{"formula": "AgAl2Pd", "sg": "Fm-3m", "case": "with the lattice vectors of LiPdAl2", "xc": "PBE", "density of states within about 0.2 eV of the Fermi energy [states/eV per atom]": 0.199, "mean Fermi velocity ⟨v_F⟩ [10⁵ m/s]": 12.70}
{"formula": "cubic Cs3Sb", "case": "uniaxial strain ε = -1.2% along [110]", "xc": "RPBE", "effective mass of electrons [m₀]": 0.21}
{"formula": "Ge3Ta5", "sg": "I4/mcm", "case": "(001) plane strained biaxially by +1.2%", "xc": "PBEsol", "strain along the (001) plane normal [%]": -1.004}
{"formula": "CuO", "sg": "P6_3mc", "experimental value": "CuO (C2/c): Poisson's ratio 0.31 (polycrystal, measured elastic data extrapolated to full density), Debye temperature 390 K (calorimetric, low-temperature heat capacity)", "xc": "SevenNet-0 (machine-learned potential)", "elastic stiffness constant C44 [GPa]": 14.13, "ν_VRH": 0.436, "longitudinal acoustic velocity (polycrystalline average) [km s⁻¹]": 5.086, "shear sound speed (polycrystalline) [km s⁻¹]": 1.712, "Debye temperature (elastic) [K]": 255.9}